Simulation summary

Crystal & Space group & Case & experiment & Functional & Remark & Theoretical band gap E$_{g}$ [eV] \\
\hline
Cd2Mg3ZnS6 & P1 & - & - & r2SCAN & - & 2.82 \\
rhombohedral Al$_{2}$Ga$_{3}$P$_{3}$Sb$_{2}$ & R3m & - & - & HSEsol & - & 0.34 \\
Hg2Cd4SeTe5 & P3m1 & on the lattice of Hg2Zn4SeTe5 & - & PBEsol+D3(BJ) & - & 0.00 \\
SrAgI2Br & C2 & on the lattice of BaAgI2Br & - & evGW0@r²SCAN & - & 4.48 \\
AgCuSi & P-6m2 & - & - & HSE06 & - & 0.00 \\
monoclinic Cl$_{2}$HfI$_{4}$Rb$_{2}$ & C2/m & ε_[100] = +0.5%, uniaxial & - & HSEsol & - & 3.25 \\
tetragonal MgMnPt$_{2}$Sr & I$\bar{4}$m2 & - & - & LDA & not the ground state & 0.00 \\
hexagonal BNbRu & P$\bar{6}$2m & - & BNbRu (Pmma): band gap 0 eV (a metal, no gap) & HSE06 & - & 0.00 \\
Ba2CaSeO6 & Fm-3m & - & - & LDA & - & 2.29 \\
rhombohedral Al$_{2}$BGa$_{2}$P$_{5}$ & R3m & - & - & HSE06 & - & 1.64 \\
Sc4GaAs5 & Imm2 & on the lattice of In4GaAs5 & - & HSE06 & - & 2.01 \\
monoclinic Al$_{3}$GaN$_{2}$P$_{2}$ & Pm & ε_[001] = +4.5%, uniaxial & - & GW (G₀W₀@HSE06) & - & 1.76 \\
Rh2Pd3 & I4/mmm & - & - & HSE06 & - & 0.00 \\
orthorhombic GaGeSr$_{2}$ & Amm2 & in the Ca$_{2}$GaGe lattice & - & PBEsol+SOC & - & 0.00 \\
BeCd3Te3Se & R3m & - & - & BEEF-vdW & - & 0.93 \\
tetragonal Mo$_{2}$Nb$_{3}$TaW$_{2}$ & I4mm & - & - & PBEsol & - & 0.00 \\
Au2 Mg1 Si1 Te4 & I-4, no. 82 & - & - & TPSSh & - & 0.79 \\
orthorhombic BO$_{2}$SeY & Cmc2$_{1}$ & - & band gap 3.45 eV (optical) & DSH & - & 4.30 \\
orthorhombic mercury selenide & Pmmn & - & HgSe (F-43m): band gap 0.0 eV (zero-gap material) & HSE06 & - & 0.38 \\
cubic KN$_{2}$P & Fd$\bar{3}$m & in the RbPN$_{2}$ lattice & - & MN12-SX & - & 3.61 \\
polar orthorhombic hafnium oxide & Pca2$_{1}$ & +1.2% shear deformation between [100] and [010] & unstrained HfO2 (phase not stated): band gap 5.6 eV & HSE06 & - & 6.01 \\
Sn2Pb2S2TeSe & Pm & -1.2% uniaxial strain along [100] & - & DD-RSH-CAM & - & 0.97 \\
tetragonal F$_{4}$MgRbTl & I4mm & -2.4% isotropic strain within the (001) plane & - & SCAN+rVV10 & - & 4.40 \\
tetragonal LiO$_{2}$RbZn & I$\bar{4}$m2 & - & - & r²SCAN+D3(BJ)-ATM & - & 2.93 \\